First-principles data

* L12 Ag3Au: PBEsol density ρ 12.92 g cm⁻³, average distance from each atom to its closest neighbor 2.870 angstrom, unit cell dimension a 4.059 angstrom, mean distance d_avg of the 12 nearest atoms from the Au site 2.870 angstrom
* magnesium germanium arsenide (I-42d, tetragonal): PBEsol density ρ 4.155 g cm⁻³, average distance from each atom to its closest neighbor 2.483 angstrom, unit cell dimension a 5.973 angstrom, c-axis lattice parameter 11.06 angstrom, mean distance d_avg of the 4 nearest atoms from the As site 2.527 angstrom
* tetragonal SiS2 (I-42d): PBEsol density ρ 2.353 g cm⁻³, average distance from each atom to its closest neighbor 2.141 angstrom, unit cell dimension a 5.499 angstrom, c-axis lattice parameter 8.606 angstrom, mean distance d_avg of the 2 nearest atoms from the S site 2.141 angstrom [lab value: a = 5.42, c = 8.718 Å (X-ray diffraction); SiS2 (Ibam): density = 2020 kg/m³, or 2.02 g/cm³ (298 K)]
* Ti2YN (P63/mmc): PBEsol density ρ 5.156 g cm⁻³, average distance from each atom to its closest neighbor 2.328 angstrom, unit cell dimension a 3.065 angstrom, c-axis lattice parameter 15.73 angstrom, mean distance d_avg of the 12 nearest atoms from the Y site 3.203 angstrom
* Na2O (Fm-3m), -3% uniaxial strain along [001]: PBEsol density ρ 2.472 g cm⁻³, average distance from each atom to its closest neighbor 2.383 angstrom, shortest Na–X distance (X in the first shell) 2.383 angstrom, longest Na–neighbour distance in the first coordination sphere 2.383 angstrom, mean ε_trans 0.497 % [lab value: unstrained Na2O (Fm-3m): density = 2.36 g/cm³]
* HfSnS4 (I-4, tetragonal): PBEsol density ρ 4.255 g cm⁻³, average distance from each atom to its closest neighbor 2.391 angstrom, unit cell dimension a 5.654 angstrom, c-axis lattice parameter 10.39 angstrom, mean distance d_avg of the 4 nearest atoms from the Hf site 2.387 angstrom
* NaCl-type hafnium carbide, -1% equibiaxial strain in (110): PBEsol density ρ 13.13 g cm⁻³, average distance from each atom to its closest neighbor 2.280 angstrom, shortest C–X distance (X in the first shell) 2.280 angstrom, longest C–neighbour distance in the first coordination sphere 2.298 angstrom, out-of-plane strain normal to (110) 0.524 % [lab value: unstrained HfC (Fm-3m): density = 12.7 g/cm³ (ceramic, 298 K)]
* wurtzite mercury selenide: PBEsol density ρ 7.991 g cm⁻³, average distance from each atom to its closest neighbor 2.660 angstrom, unit cell dimension a 4.346 angstrom, c-axis lattice parameter 7.104 angstrom, mean distance d_avg of the 4 nearest atoms from the Hg site 2.662 angstrom [lab value: HgSe (F-43m): density = 8.245 g/cm³ (298 K)]
* L12 Pt3Sn (Pm-3m): PBEsol density ρ 18.18 g cm⁻³, average distance from each atom to its closest neighbor 2.833 angstrom, unit cell dimension a 4.006 angstrom, mean distance d_avg of the 12 nearest atoms from the Pt site 2.833 angstrom [lab value: a = 4.01 Å (L1_2, 298 K)]
* ordered SrTe0.25Se0.75 (Pm-3m, cubic): PBEsol density ρ 4.704 g cm⁻³, average distance from each atom to its closest neighbor 3.160 angstrom, unit cell dimension a 6.320 angstrom, average distance d_avg from Se to the 6 nearest atoms 3.160 angstrom, average distance d_avg from Te to the 6 nearest atoms 3.160 angstrom
* L12 MgAg3 (Pm-3m, cubic), -0.8% equibiaxial strain in (001): PBEsol density ρ 8.548 g cm⁻³, average distance from each atom to its closest neighbor 2.861 angstrom, shortest Ag–X distance (X in the first shell) 2.861 angstrom, longest Ag–neighbour distance in the first coordination sphere 2.890 angstrom, out-of-plane strain normal to (001) 1.232 %
* Cs2RbBiCl6 (Fm-3m, cubic): r2SCAN density ρ 3.330 g cm⁻³, average distance from each atom to its closest neighbor 3.015 angstrom, unit cell dimension a 11.55 angstrom, mean distance d_avg of the 6 nearest atoms from the Rb site 3.077 angstrom
* AuAgCd2 (Fm-3m, cubic): PBEsol density ρ 12.07 g cm⁻³, average distance from each atom to its closest neighbor 2.871 angstrom, unit cell dimension a 6.631 angstrom, mean distance d_avg of the 8 nearest atoms from the Cd site 2.871 angstrom [lab value: a = 6.646 Å (diffraction)]
* Au2CuIn (P-6m2, hexagonal): r2SCAN density ρ 13.54 g cm⁻³, average distance from each atom to its closest neighbor 2.743 angstrom, unit cell dimension a 3.015 angstrom, c-axis lattice parameter 8.914 angstrom, mean distance d_avg of the 12 nearest atoms from the Au site 2.923 angstrom
* zinc-blende InP (F-43m), +2% biaxial strain in the (110) plane: PBEsol density ρ 4.637 g cm⁻³, average distance from each atom to its closest neighbor 2.560 angstrom, shortest P–X distance (X in the first shell) 2.560 angstrom, longest P–neighbour distance in the first coordination sphere 2.580 angstrom, out-of-plane strain normal to (110) -1.330 % [lab value: unstrained InP (zincblende, F-43m): density = 4810 kg/m³ (298 K)]
* RuSiO4 (I41md, tetragonal): PBEsol density ρ 5.888 g cm⁻³, average distance from each atom to its closest neighbor 1.804 angstrom, unit cell dimension a 6.122 angstrom, c-axis lattice parameter 5.814 angstrom, average distance d_avg from Si to the 6 nearest atoms 1.810 angstrom, average distance d_avg from Ru to the 6 nearest atoms 1.948 angstrom
* AuCuIn (F-43m): PBEsol density ρ 10.61 g cm⁻³, average distance from each atom to its closest neighbor 2.672 angstrom, unit cell dimension a 6.170 angstrom, mean distance d_avg of the 4 nearest atoms from the Cu site 2.672 angstrom
* HfNbC2 (P4/mmm, tetragonal), 1/1 superlattice: PBEsol density ρ 10.60 g cm⁻³, average distance from each atom to its closest neighbor 2.254 angstrom, unit cell dimension a 3.204 angstrom, c-axis lattice parameter 4.507 angstrom, average distance d_avg from Hf to the 6 nearest atoms 2.261 angstrom, average distance d_avg from Nb to the 6 nearest atoms 2.261 angstrom
* CuRh (P4/mmm): PBEsol density ρ 10.96 g cm⁻³, average distance from each atom to its closest neighbor 2.605 angstrom, average distance d_avg from Rh to the 12 nearest atoms 2.613 angstrom, average distance d_avg from Cu to the 12 nearest atoms 2.613 angstrom
* 8H-silicon carbide, input structure: variant 2 in space group P63mc: PBEsol density ρ 3.216 g cm⁻³, average distance from each atom to its closest neighbor 1.887 angstrom, unit cell dimension a 3.081 angstrom, c-axis lattice parameter 20.15 angstrom, minimum pair distance r_min around Si sites 1.886 angstrom [lab value: a = 3.078, c = 20.108 Å (8H); SiC (hexagonal, P63mc): density = 3.2 g/cm³ (300 K)]
* RuVN2 (P-6m2): PBEsol density ρ 8.296 g cm⁻³, average distance from each atom to its closest neighbor 2.051 angstrom, unit cell dimension a 2.767 angstrom, c-axis lattice parameter 5.435 angstrom, mean distance d_avg of the 6 nearest atoms from the Ru site 2.198 angstrom
* BaZnSbF (P4/nmm, tetragonal): PBEsol density ρ 6.123 g cm⁻³, average distance from each atom to its closest neighbor 2.684 angstrom, unit cell dimension a 4.403 angstrom, c-axis lattice parameter 9.611 angstrom, mean distance d_avg of the 4 nearest atoms from the Ba site 2.640 angstrom [lab value: a = 4.438 Å (powder)]
* BiH3 (Pm-3m, cubic): PBEsol density ρ 4.896 g cm⁻³, average distance from each atom to its closest neighbor 2.079 angstrom, unit cell dimension a 4.158 angstrom, mean distance d_avg of the 6 nearest atoms from the Bi site 2.079 angstrom
* K2MgZnF6 (Fm-3m, cubic): PBEsol density ρ 3.599 g cm⁻³, average distance from each atom to its closest neighbor 2.162 angstrom, unit cell dimension a 8.042 angstrom, average distance d_avg from Zn to the 6 nearest atoms 2.035 angstrom, average distance d_avg from Mg to the 6 nearest atoms 1.986 angstrom